DFT results

monoclinic ordered Sn0.5Ge0.5Te in Cm, monoclinic
functional: GGA-PBE
energy relative to the C2/m ordering: -15.79 meV atom⁻¹

tetragonal NbP in I4_1md, tetragonal
functional: GGA-PBEsol
second-order elastic constant C44: 100.4 GPa
Voigt-Reuss-Hill Poisson ratio ν_VRH: 0.273
polycrystalline longitudinal elastic wave velocity vl: 7.240 km/s
polycrystalline transverse sound velocity: 4.044 km/s
Debye temperature derived from elastic moduli: 537.1 K
experimental value: C44 = 109 GPa (tetragonal non-centrosymmetric, single crystal, 77 K, ultrasound pulse-echo)

rhombohedral Ag3Au3Sb2 in R3m, rhombohedral, under 8 GPa
functional: GGA-PBEsol
lattice constant a: 4.658 Å
length of lattice vector c: 22.80 Å
ρ_calc: 13.46 g cm⁻³
⟨dNN⟩: 2.835 Å
distance from silver to the closest atom in its first coordination shell: 2.813 Å
longest Ag–neighbour distance in the first coordination sphere: 3.296 Å

tetragonal Ba2FeTaO6 in P4/mmm, tetragonal
functional: WC
remark: not the ground state; doubtful: it includes the strain energy of another functional's geometry
heat of formation: -2.62 eV atom⁻¹

fluorite CdF2, (001) plane strained biaxially by -3.6%
functional: PBEsol+D3(BJ)
energy difference ΔE with respect to the unstrained lattice: 25.12 meV atom⁻¹
average of the two in-plane principal stresses (tension taken as positive): -7.799 GPa

monoclinic YSc3In2N6 in Cm, monoclinic, -2.25% uniaxial deformation along [100]
functional: GGA-PBE
energy difference ΔE with respect to the unstrained lattice: 4.557 meV atom⁻¹
uniaxial stress (tension positive): -5.151 GPa

hexagonal SrSnS3 in P6_3mc, hexagonal
functional: GGA-PBE
remark: doubtful: the gap is so narrow that the bands may be inverted
electron effective mass: 0.71 m_0

trigonal Cd3STe2 in P3m1, trigonal
functional: GGA-PBE
second-order elastic constant C44: 11.63 GPa
Voigt-Reuss-Hill Poisson ratio ν_VRH: 0.342
polycrystalline longitudinal elastic wave velocity vl: 3.289 km/s
polycrystalline transverse sound velocity: 1.611 km/s
Debye temperature derived from elastic moduli: 167.6 K

orthorhombic LiHgPO4 in Pnma, orthorhombic, lattice fixed to that of LiCdPO4
functional: GGA-PBE
theoretical Eg (direct): 1.996 eV

In2SeS in P-6m2
functional: r2SCAN+rVV10
theoretical band-gap energy: 0.98 eV

trigonal HgSiN2 in P3m1, trigonal, under 7.5 GPa
functional: GGA-PBE
lattice constant a: 3.072 Å
length of lattice vector c: 5.901 Å
ρ_calc: 8.836 g cm⁻³
⟨dNN⟩: 1.842 Å
distance from nitrogen to the closest atom in its first coordination shell: 1.626 Å
longest N–neighbour distance in the first coordination sphere: 1.888 Å

cubic BiMnO3 in Pm-3m, cubic
functional: rev-vdW-DF2
volume: 11.6 Å³/atom